## InHf<sub>29</sub>N<sub>40</sub> in C2/m, No. 12
r²SCAN results
volume: 13.2 Å³/atom

## MoTe2 in Pmn21
r2SCAN+rVV10 results
volume: 26.0 Å³/atom
experiment: MoTe2 (P63/mmc): volume = 24.96 Å³/atom (diffraction)

## Nd<sub>3</sub>Pt<sub>2</sub> in R-3, No. 148
r²SCAN results
volume: 26.5 Å³/atom

## rutile TiO<sub>2</sub> in P4<sub>2</sub>/mnm, No. 136
r2SCAN+U results
volume: 10.4 Å³/atom
experiment: volume = 10.41 Å³/atom (diffraction)

## KNdCl<sub>4</sub> in I4<sub>1</sub>/amd, No. 141
r2SCAN+rVV10 results
volume: 27.5 Å³/atom

## TiNbO<sub>3</sub>(PO<sub>4</sub>) in P2<sub>1</sub>, No. 4
r²SCAN results
volume: 11.4 Å³/atom

## NaInTe in Cmcm, No. 63
r²SCAN results
volume: 32.0 Å³/atom

## LiAgAuTaO<sub>4</sub> in P2/c, No. 13
HSE results
volume: 13.0 Å³/atom

## HfZnGa<sub>2</sub> in I4/mmm, No. 139
r²SCAN results
volume: 16.5 Å³/atom

## Ti<sub>2</sub>NS<sub>2</sub> in P-3m1, No. 164
r²SCAN results
volume: 15.3 Å³/atom

## Na<sub>8</sub>Zr<sub>18</sub>N<sub>27</sub> in P-3m1, No. 164
r²SCAN results
volume: 13.2 Å³/atom

## LuY<sub>4</sub>Co<sub>4</sub>Al<sub>3</sub> in Pm, No. 6
r²SCAN results
volume: 19.4 Å³/atom

## HgTa<sub>2</sub>PS<sub>2</sub> in P-6m2, No. 187
r²SCAN results
volume: 20.1 Å³/atom

## Ba<sub>2</sub>GaNbO<sub>6</sub> in Fm-3m, No. 225
HSE results
volume: 13.0 Å³/atom

## RaNiO<sub>3</sub> in P6<sub>3</sub>/mmc, No. 194
r2SCAN+U results
volume: 14.0 Å³/atom

## Sb<sub>2</sub>TeSe<sub>2</sub> in Pnma, No. 62
r2SCAN+rVV10 results
volume: 29.4 Å³/atom
experiment: Sb2TeSe2 (R3m): volume = 28.79 Å³/atom (diffraction)

## Sc18Sn4N17 in R-3m
r2SCAN+rVV10 results
volume: 13.1 Å³/atom

## ilmenite KSbO<sub>3</sub>
r2SCAN+rVV10 results
volume: 15.2 Å³/atom
experiment: volume = 15.11 Å³/atom (diffraction)

## AlHf<sub>2</sub>SbN<sub>2</sub> in P6<sub>3</sub>/mmc, No. 194
r²SCAN results
volume: 13.6 Å³/atom

## BPS4 in I-4
r2SCAN+rVV10 results
volume: 18.7 Å³/atom
experiment: BPS4 (I222): volume = 22.15 Å³/atom (diffraction)

## Ti3Nb2WO14 in C2/m
r2SCAN+rVV10 results
volume: 12.4 Å³/atom

## Cs<sub>3</sub>GdSc<sub>2</sub>O<sub>6</sub> in C2/m, No. 12
r²SCAN results
volume: 17.1 Å³/atom

## NaTi<sub>4</sub>S<sub>8</sub> in F-43m, No. 216
r²SCAN results
volume: 20.6 Å³/atom

## Li2Sn3O7 in Pnma
r2SCAN+rVV10 results
volume: 12.3 Å³/atom

## Ta<sub>2</sub>Ru<sub>3</sub>Te in I4/mmm, No. 139
r²SCAN results
volume: 19.9 Å³/atom

## ZrTiC in F-43m, No. 216
r²SCAN results
volume: 15.5 Å³/atom

## Cs4BiSbO5 in P-1
r2SCAN+rVV10 results
volume: 26.2 Å³/atom

## TiGa<sub>2</sub>Al<sub>2</sub> in Cmcm, No. 63
r²SCAN results
volume: 15.8 Å³/atom

## Zn<sub>2</sub>CrO<sub>4</sub> in P4<sub>1</sub>22, No. 91
r²SCAN results
volume: 10.4 Å³/atom

## NaAuIn<sub>4</sub> in Cmcm, No. 63
r²SCAN results
volume: 24.5 Å³/atom

## PdPbGe in P2<sub>1</sub>3, No. 198
r²SCAN results
volume: 22.5 Å³/atom

## Mn<sub>4</sub>VN<sub>5</sub> in I-4, No. 82
r²SCAN results
volume: 11.2 Å³/atom